crystal & symmetry & case & theory & remark & result & measured \\
\hline
Cd5OS4 & #119 & - & r2SCAN+rVV10 & - & formation energy from the elements -0.84 eV/atom & - \\
CdSb2I2 & #166 & temperature: 900, bands: hse06, carriers: electrons, doping: 19 & perturbation theory (r2SCAN) & - & AMSET input high-frequency relative permittivity 7.7 & - \\
LaAcO2Te & #156 & (01-11) facet & r2SCAN+rVV10 & - & γ_surf 0.57 J/m² & - \\
Ba4Bi2Cd2O10(O2) & #1 & - & r²SCAN & - & V/N 16.1 Å^3/atom & - \\
InSiAsO6 & #149 & temperature: 300 & Boltzmann equation in r2SCAN & - & κl,avg (300 K, phonon BTE, r2SCAN) 21.12 W/m·K; smallest principal value of the lattice thermal conductivity tensor at 300 K calculated with the r²SCAN functional 17.7 W/m·K; κph anisotropy ratio (max/min, 300 K, r2SCAN-BTE) 1.29; mean relative phonon linewidth at 300 K (BTE, r2SCAN) 0.74 %; off-diagonal share of the lattice thermal conductivity at 300 K from r2SCAN Boltzmann transport 0.92 % & - \\
GeTe & #166 & - & r²SCAN & - & V/N 30.3 Å^3/atom & GeTe (Fm-3m): volume 27.27 Å³/atom (diffraction) \\
TiB4 & #71 & - & r²SCAN & - & formation energy from the elements -0.26 eV/atom & - \\
Ba2Sr4Ge3N4 & #68 & temperature: 300 & r²SCAN & - & four-phonon contribution to the total scattering rate of heat-carrying phonons at 300 K (BTE, r2SCAN) 10.9 %; phonon mean free path at which the normalized cumulative κL reaches 0.5 (BTE with r2SCAN, T = 300 K) 30.5 nm & - \\
BaLuAgTe3 & #63 & - & HSE06 & - & calculated lowest direct bandgap 1.71 eV & - \\
HfZr3O8 & #1 & - & r²SCAN & - & V/N 11.3 Å^3/atom & - \\
Mn2Fe2AsSe2 & #11 & - & r²SCAN & the magnetic order is undecided & net magnetization 0.00 μB per atom & - \\
Li2MgNb4O8 & P2/m & (001) surface & r²SCAN & - & ionization potential 1.45 eV & - \\
SnBr2 & #164 & - & r²SCAN & - & V/N 35.9 Å^3/atom & - \\
Cs4Ag2Te3 & #6 & - & HSE06 & - & calculated Eg 1.05 eV & - \\
Na6LiSc14As7S14 & P-3 & (2-1-11) surface & r2SCAN+rVV10 & - & γ_surf 0.86 J/m² & - \\
CaAl2SiS6 & #130 & - & HSE06 & - & calculated lowest direct bandgap 4.33 eV & - \\